With SevenNet-0 (machine-learned potential), we obtain for CuSn4AuBi4 [C2] (biaxially strained by +2.4% in the (001) plane, cell otherwise fixed) an E(ε) − E(0) of 8.009 meV atom⁻¹ and a mean in-plane stress (negative in compression) of 1.770 GPa. With GGA-PBEsol, we obtain for La2NiO4 [Fmmm] ((110) plane strained biaxially by +1.2%) a maximum site-projected spin moment of 1.148 μB, an E(ε) − E(0) of 2.489 meV atom⁻¹ and a mean in-plane stress (negative in compression) of 2.700 GPa. Experiment gives unstrained La2NiO4 (P42/ncm) an ordered moment of 1.7 μB (for Ni, roughly). Calculations on rhombohedral AgBiSe2 [R-3m] (-1.5% uniaxial strain along [0001]) with HSE06@PBE yield a computed smallest valence-to-conduction band gap at the same k-point of 1.236 eV. With GGA-PBEsol, we obtain for Mg14CuCoO16 [P4/mmm] (-3% biaxial strain in the (001) plane) a relative change in the (001) interplanar spacing of 2.198 %. Calculations on ZrSi6C4Ge3 [R3m] with AM05 yield a mean atomic volume of 14.5 Å³/atom. With PET-MAD-S 1.6 (machine-learned potential), we obtain for Sb2AlP2As [P3m1] a formation enthalpy of -0.05 eV atom⁻¹. With PBE+D3, we obtain for CuO [P4_2/mmc] (+2.4% uniaxial deformation along [001], cell otherwise fixed) an electronic DOS in a window of about ±0.2 eV centered on the Fermi energy of 0.569 states/eV per atom and a Fermi velocity averaged over the Fermi surface of 2.910 10⁵ m/s. Calculations on MoZr2C2N [P3m1] with GGA-PBEsol yield a formation enthalpy of -0.86 eV atom⁻¹. Calculations on rocksalt InAs with PBE+D3(BJ) yield a mean atomic volume of 22.8 Å³/atom. In experiments on InAs (F-43m), the volume is 27.79 Å³/atom (diffraction). With GGA-PBEsol, we obtain for Li2TaNbO6 [R3] ((0001) plane strained biaxially by -1%) a mean atomic volume of 10.9 Å³/atom. With GGA-PBE, we obtain for Sr3Ru2O7 [I4/mmm] ((100) plane strained biaxially by -2.25%) a mean atomic volume of 13.0 Å³/atom. Experimentally, unstrained Sr3Ru2O7 (I4/mmm) has a volume of 12.96 Å³/atom (diffraction). Calculations on FeCu3 [P4/mmm] with WC yield a net magnetic moment μ of 0.66 μB/atom. With GGA-PBE, we obtain for FeCuB8 [C2/m] a computed band gap of 0.00 eV. With PET-MAD-S 1.6 (machine-learned potential), we obtain for delta-TiN ((001) plane strained biaxially by +3%) a softest optical mode frequency at q = 0 (negative if unstable) of 455.0 cm^-1. With PET-MAD-S 1.6 (machine-learned potential), we obtain for InWAs3 [R-3c] an elastic stiffness c11 of 186.9 GPa, an elastic stiffness c12 of 143.7 GPa, an elastic stiffness c13 of 70.56 GPa, an elastic stiffness c33 of 109.9 GPa and an elastic stiffness c44 of -6.87 GPa. Calculations on Cu2CdSnO4 [I4mm] with rev-vdW-DF2 yield an electronic DOS in a window of about ±0.2 eV centered on the Fermi energy of 0.397 states/eV per atom.